{"formula": "rhombohedral Cu2MoO4", "sg": "R-3", "xc": "r²SCAN+U", "mass density [g/cc]": 4.66, "energy above the convex hull of competing phases [meV per atom]": 37}
{"formula": "wurtzite MnO", "sg": "P63mc", "experiment": "MnO (Fm-3m): density 5.37 g/cm³ (296 K), cohesive energy 915.1 kJ/mol (298.15 K, atomisation enthalpy at 298 K)", "xc": "DFT-r2SCAN", "mass density [g/cc]": 4.58, "energy above the convex hull of competing phases [meV per atom]": 8, "cohesive energy per atom [eV per atom]": 4.94}
{"formula": "orthorhombic Cs2YBi", "sg": "Cmcm", "xc": "DFT-r2SCAN", "remark": "the magnetic order is undecided", "magnetic moment per atom [μ_B/atom]": 0.1}
{"formula": "triclinic HgGaGeSi4As3", "sg": "P1", "xc": "r²SCAN+rVV10", "compression modulus [GPa]": 78}
{"formula": "VO", "sg": "P63/mmc", "xc": "DFT-HSE06", "highest Γ-point phonon frequency without LO–TO splitting (HSE06) [cm-1]": 537, "band strength A of the most intense infrared absorption with the HSE06 hybrid functional [km/mol per formula unit]": 533, "volume-normalized sum of all IR mode intensities calculated with HSE06 [km/mol per Å³]": 46.75, "fraction of the total IR intensity in the strongest line (HSE06) [%]": 58, "wavenumber of the most intense infrared band calculated with HSE06 [cm-1]": 504}
{"formula": "monoclinic SrCaB12O8N8", "sg": "C2", "case": "temperature: 300", "xc": "DFT-r2SCAN", "lattice thermal conductivity κL in the c direction at 300 K from the phonon BTE with the r2SCAN functional [W/m·K]": 2.43}
{"formula": "monoclinic Y2Sc4SiS5", "sg": "C2/m", "case": "(1 0 -1) slab", "xc": "DFT-PBEsol", "workfunction [eV]": 3.0}
{"formula": "ReSi2", "sg": "P6222", "xc": "DFT-r2SCAN", "magnetic moment per atom [μ_B/atom]": 0.0}
{"formula": "orthorhombic MnFe2TiO6", "sg": "Pna21", "xc": "r²SCAN+U", "calculated band gap [eV]": 2.0}
{"formula": "orthorhombic Co6Al5Ge", "sg": "Cmmm", "xc": "DFT-r2SCAN", "compression modulus [GPa]": 186}
{"formula": "monoclinic Na2SeO3", "sg": "P21/c", "xc": "DFT-HSE06", "calculated band gap [eV]": 5.7}
{"formula": "hexagonal BaAl2O4", "sg": "P63", "case": "wavelength: 160, thickness: 2000, diameter: 50, bias: 3, gap: HSE06, bands: semilocal", "xc": "HSE06, with r²SCAN's spin-orbit correction", "calculated band gap energy Eg of the photodiode material [eV]": 5.80}
{"formula": "Ta3Be2AlC", "sg": "Fd-3m", "xc": "DFT-r2SCAN", "mean atomic volume [Å3/atom]": 13}
{"formula": "trigonal MgZr2N3", "sg": "P-3m1", "case": "spin-orbit: if heavy", "xc": "DFT-r2SCAN", "electron-phonon resistivity at 300 K along the direction of highest conductivity [μΩ-cm]": 48.90, "resistivity anisotropy ρ_max/ρ_min": 3.73, "ρph(77 K) from Ziman's formula (r2SCAN, with any SOC correction) [μΩ-cm]": 8.05, "r2SCAN phonon-limited temperature coefficient of resistivity α at 300 K with any correction for spin-orbit coupling [% per K]": 0.401, "τ_Drude (300 K, r2SCAN, SOC-corrected where applicable) [fs]": 3.9, "Drude plasma energy at the r2SCAN level, with any correction for the spin-orbit interaction [eV]": 4.39}
{"formula": "hexagonal Re2Os", "sg": "P63/mmc", "case": "(10-11) slab", "xc": "r²SCAN+rVV10", "workfunction [eV]": 5.0}
{"formula": "LiGe", "sg": "I41/amd", "xc": "r²SCAN, for the best-conducting or the mean polarisation", "remark": "above a zero of ε1 at 1.54 eV that is too damped to count", "lowest plasmon excitation energy (polarization-averaged or polarized along the best-conducting direction) [eV]": 15.48}
{"formula": "tetragonal CoMnSe2", "sg": "P-4m2", "xc": "DFT-r2SCAN", "E_f [eV per atom]": -0.6}
{"formula": "tetragonal Ba3Y2O6", "sg": "I4/mmm", "xc": "DD-r²SCANH with spin-orbit coupling", "calculated band gap [eV]": 5.0}
{"formula": "tetragonal CuBeAuSnTe4", "sg": "I-4", "xc": "HSE06+D3", "mean atomic volume [Å3/atom]": 27}
{"formula": "orthorhombic MgPd3O6", "sg": "Cmmm", "xc": "r²SCAN+rVV10", "E_f [eV per atom]": -1.1}
{"formula": "rhombohedral Al2S3", "sg": "R-3c", "xc": "DFT-HSE06", "magnetic moment per atom [μ_B/atom]": 0.0}
{"formula": "stannite-type Cu2CdGeTe4", "xc": "DFT-HSE06", "calculated direct band gap [eV]": 0.74}
{"formula": "santarosaite (CuB2O4)", "experiment": "volume 8.82 Å³/atom (diffraction)", "xc": "DFT-r2SCAN", "mean atomic volume [Å3/atom]": 9}
{"formula": "monoclinic KMoOCl5", "sg": "C2/m", "xc": "DFT-HSE06", "calculated band gap [eV]": 1.6}
{"formula": "tetragonal K5Li2Te2", "sg": "P4/nmm", "case": "compare: mixture", "xc": "RPBE", "volume calculated with the RPBE functional [Å3/atom]": 48.06, "RPBE formation energy [eV per atom]": -0.696}
{"formula": "hexagonal Ga2S", "sg": "P63/mmc", "xc": "r²SCAN+rVV10", "magnetic moment per atom [μ_B/atom]": 0.0}
{"formula": "trigonal TiW3Re2", "sg": "P-3m1", "xc": "DFT-r2SCAN", "elastic shear modulus [GPa]": 154, "modulus of elasticity [GPa]": 396}
{"formula": "monoclinic Rh4Pd6CdSi5", "sg": "Pm", "xc": "DFT-PBEsol", "magnetic moment per atom [μ_B/atom]": 0.0}
{"formula": "orthorhombic In4GaP5", "sg": "Cmc21", "xc": "DFT-HSE06", "E_f [eV per atom]": -0.4}
{"formula": "cubic Al4SbAs3", "sg": "P-43m", "xc": "Boltzmann equation in r²SCAN+rVV10", "off-diagonal share of the lattice thermal conductivity at 300 K from r2SCAN Boltzmann transport [%]": 0.40, "lattice thermal conductivity anisotropy ratio κ_max/κ_min at 300 K (BTE, r2SCAN)": 1.00, "lowest directional κL at 300 K (r2SCAN, phonon BTE) [W/m·K]": 52.69, "average phonon linewidth-to-frequency ratio at 300 K from the Boltzmann transport equation with r2SCAN [%]": 0.25, "isotropic average of the lattice thermal conductivity tensor at 300 K (Boltzmann transport, r2SCAN meta-GGA) [W/m·K]": 52.69, "direction-averaged lattice thermal conductivity κL for 20 nm grains at 300 K from dispersion-corrected r2SCAN [W/m·K]": 6}
{"formula": "hexagonal Ru2TiGe", "sg": "P63/mmc", "xc": "r²SCAN+rVV10", "elastic shear modulus [GPa]": 54, "modulus of elasticity [GPa]": 148}
{"formula": "orthorhombic Y2Ge3", "sg": "Immm", "xc": "DFT-r2SCAN", "mass density [g/cc]": 6.03, "energy above the convex hull of competing phases [meV per atom]": 25, "cohesive energy per atom [eV per atom]": 4.78, "electronic DOS g(EF) [per eV per atom]": 0.32}